PBEsol gives InGaS3 (Cc) a computed electronic band gap of 1.22 eV. When InGaS3 (P61) is measured, the band gap is 2.73 eV (imaging spectroscopic ellipsometry). r2SCAN+rVV10 predicts that a 2D sheet of orthorhombic GeS (layer count 1) has a CBM depth below vacuum of 3.26 eV. In experiments on GeS (Pnma), the electron affinity is 4.11 eV (photoemission ionisation energy minus band gap). PBE+D3(BJ) predicts that a neutral H interstitial in trigonal Se (P3221) (27-atom cell, from the pure elements) has a defect formation enthalpy ΔH_f of 1.02 eV. PBE+D3 predicts that a 2D sheet of Bi2 Se1 Te2 (R3m, rhombohedral) (2 ML) (remark: doubtful) has a CBM depth below vacuum of 5.02 eV. optB88-vdW gives Mo1 N1 (P6₃/mmc, hexagonal) a density of electronic states g(E) within roughly 0.4 eV on either side of the Fermi level of 0.408 states/eV per atom. LDA predicts that Hf1 Si1 V1 (P4/nmm, tetragonal) (remark: doubtful: it includes the strain energy of another functional's geometry) has a formation energy of -0.76 eV/atom. PBEsol gives the (001) surface of Fe (Fm-3m) (5.1 Å film) (remark: doubtful) a density of electronic states g(E) within roughly 0.2 eV on either side of the Fermi level of 2.649 states/eV per atom. LDA gives the wurtzite CdO(112̄0) surface (3.6 Å thick film) an ionization energy of 5.98 eV. PBE predicts that Pd3 Pt1 Sb4 Sc4 (P4̄3m, cubic) (remark: doubtful: it includes the strain energy of another functional's geometry) has a ΔE_mix vs. F4̄3m ScPdSb and F4̄3m ScPtSb of 1.025 meV atom⁻¹. LDA (VWN) predicts that the (111) surface of Pd (Fm-3m) (4.5 Å film) (remark: doubtful: it includes the strain energy of another functional's geometry) has a surface energy σ of 1.91 J/m². Experimentally, Pd (fcc, Fm-3m) has a mean surface energy of 2.1 J/m². HSE06@PBE gives rock-salt NaCl a computed electronic band gap of 6.46 eV. When it is measured, the band gap is 9.0 eV. r2SCAN gives the Cd1 Cl2(001) surface (Pnnm, orthorhombic) (7.8 Å thick film) an ionization energy of 8.09 eV. HSEsol predicts that In1 N4 Sc1 Y2 (R3̄m, rhombohedral) has a computed electronic band gap of 1.75 eV. LDA gives Sn1 Te2 (Pa3̄, cubic) a density of electronic states g(E) within roughly 0.4 eV on either side of the Fermi level of 0.509 states/eV per atom. r2SCAN+rVV10 predicts that the CrB-type NiB(001) surface (10.4 Å thick film) (remark: doubtful: it includes the strain energy of another functional's geometry) has a surface energy σ of 3.02 J/m². WC gives HfTi5N6 (P2/m) a density of electronic states g(E) within roughly 0.4 eV on either side of the Fermi level of 0.391 states/eV per atom.